MEAM (force field) predicts that Ti₅Pd (Cmmm, no. 65) ([100] axis strained uniaxially by +1%) has an average volume per atom of 17 Å³ per atom.

vdW-DF predicts that Ba3V2O8 (R-3m) (-1.5% uniaxial strain along [1-100]) has a computed bandgap energy of 3.8 eV. As measured, unstrained Ba3V2O8 (R-3m) has a band gap of 3.8 eV (powder, diffuse reflectance).

r2SCAN predicts that HfPt₂Ga (P6₃/mmc, no. 194) has an average DOS within approximately ±0.2 eV of the Fermi level of 0.384 states/eV per atom.

r2SCAN+D3(BJ) predicts that Ga3AlN3Sb (R3m) (remark: doubtful: it includes the strain energy of another functional's geometry) has a formation energy of -0.6 eV per atom.

r2SCAN gives La₃TeS₂ (P-3m1, no. 164) a formation energy of -2.2 eV per atom.

rVV10 gives TiV₂S₃Se₃ (P3m1, no. 156) a formation energy of -1.0 eV per atom.

PBEsol predicts that IrSbP (P2₁/c, no. 14) ((001)-plane biaxial strain: +1.5%) (remark: doubtful) has an ε(0) of 28.

PBEsol predicts that HfMoInN (P-3m1, no. 164) (remark: without LO-TO splitting) has a highest Γ-point phonon frequency of 551 1/cm.

MACE-MPA-0 (machine-learned potential) gives Sc₄Au₃Cd (R-3m, no. 166) (external pressure of 3 GPa) an average volume per atom of 20 Å³ per atom.

rVV10 predicts that PbCdBr2I2 (C2/m) has an effective mass of electrons of 0.33 m0.

r2SCAN gives In2Ga2N3As (Pmm2) an average volume per atom of 16 Å³ per atom.

LDA predicts that AgPN₂ (I-42d, no. 122) (external pressure of 8 GPa) has an average volume per atom of 10 Å³ per atom.